{"compound": "FeGaPt₂ (100) surface", "space_group": "#139", "system": "3.9 Å film", "method": "HSE06", "calculated bandgap energy [eV]": 0.00}
{"compound": "F₃O₃Tl₃W", "space_group": "#146", "method": "HSE06", "remark": "doubtful: it relaxed to a cell whose proportions differ from the given one's by over 8%", "calculated bandgap energy [eV]": 4.60}
{"compound": "Bi₂GeS₄", "space_group": "#166", "system": "two-dimensional crystal, 1 layer", "method": "r²SCAN", "calculated bandgap energy [eV]": 1.17}
{"compound": "beta-PtO2", "space_group": "Pnnm", "observed": "PtO2 (P-3m1): band gap 1.3 eV (film, optical)", "method": "LDA", "calculated bandgap energy [eV]": 0.50}